Simulation summary

- AgLaOSe (space group P4/nmm), +2% uniaxial strain along [001], other dimensions held: DD-RSH-CAM+SOC computed band gap 2.42 eV
- CuF3 (space group R-3c), +2.4% biaxial strain in the (10-10) plane, other dimensions held: DFT-PBEsol computed band gap 0.00 eV
- GaB2P3 (space group P3m1): DFT-r2SCAN computed band gap 0.32 eV
- CdZnBa4As4 (space group Cm): vdW-DF2 (remark: doubtful: the gap is so narrow that the bands may be crossed or inverted) computed band gap 0.11 eV
- ScCa2S3 (space group P-3m1): DFT-HSE06 computed band gap 0.00 eV
- Cd3Mg2Te5 (space group R3m), -3% biaxial strain in the (10-10) plane, other dimensions held: DFT (LDA) computed band gap 1.10 eV [experiment: Cd0.6Mg0.4Te (alloy, F-43m): band gap 2.35 eV (film, 5 K)]
- Cu2GaBTe4 (space group I-4), -0.5% uniaxial strain along [100]: TASK computed band gap 1.31 eV
- Ga5PAs3Sb (space group Imm2), on the lattice of Al5PAs3Sb: r²SCAN0 computed band gap 1.91 eV
- CrGe (space group P213), +1% biaxial strain in the (001) plane: HISS computed band gap 0.00 eV
- PtSn2NbSe8 (space group P2/m): HSE06+D3(BJ) computed band gap 0.00 eV
- PtHfS2Se2 (space group C2/m): HISS computed band gap 1.01 eV
- MgTe (space group P4/nmm): HSE06+D3 computed band gap 2.65 eV [experiment: MgTe (phase not stated): band gap 3.49 eV]
- Zr5NbC6 (space group P-3m1), on the lattice of NbTi5C6: r²SCAN+SOC computed band gap 0.00 eV
- LaHg3Al (space group I4mm), -1% biaxial strain in the (001) plane: HSEsol computed band gap 0.00 eV
- Be3MgS3Se (space group P3m1): DFT-HSE06 computed band gap 4.06 eV
- Fe2NiPd (space group C2/m): DFT-HSE06 computed band gap 0.00 eV
- BaPdZn2Si (space group I4mm), +3% shear strain between [110] and [001]: DFT-PBEsol computed band gap 0.00 eV
- C11b AlCr2, -2% uniaxial strain along [100]: HSE12 computed band gap 0.00 eV
- Ba2O8I3Br (space group C2): DD-r²SCANH computed band gap 3.52 eV
- Ag4ScY (space group C2/m): SG4 computed band gap 0.00 eV
- SnHgS2 (space group P-3m1): DFT-r2SCAN computed band gap 0.30 eV
- Ti3ZrO2S2 (space group P3m1): DFT-HSE06 computed band gap 0.00 eV
- AlYN2 (space group P3m1): SCAN computed band gap 2.18 eV
- BaSrMg4Ag6 (space group P6/mmm), +3% biaxial strain in the (10-10) plane: DFT-HSE06 computed band gap 0.00 eV
- ZnYCsSe3 (space group Cmcm): DD-r²SCANH computed band gap 3.86 eV [experiment: optical gap 2.41 eV (orthorhombic, (010) face)]
- PbCsBr3 (space group I4/mcm), +1.6% biaxial strain in the (110) plane: revM06 computed band gap 4.15 eV
- Gd2Si2O7 (space group C2/m), at 5 GPa: PBEsol+SOC computed band gap 3.43 eV
- Ag3NaBr3I (space group P4/mmm): DFT-PBEsol computed band gap 0.37 eV
- CdO (space group Fm-3m), -0.75% biaxial strain in the (110) plane: MS2 computed band gap 0.00 eV [experiment: unstrained CdO (Fm-3m): optical gap 2.5 eV]
- SnCa6O8 (space group Fm-3m), at 1.5 GPa: mTASK computed band gap 5.76 eV
- MoVS4 (space group Amm2): HSE06+D3(BJ) computed band gap 0.00 eV
- TiSc2GeN (space group P4/mmm): DFT-HSE06 computed band gap 0.00 eV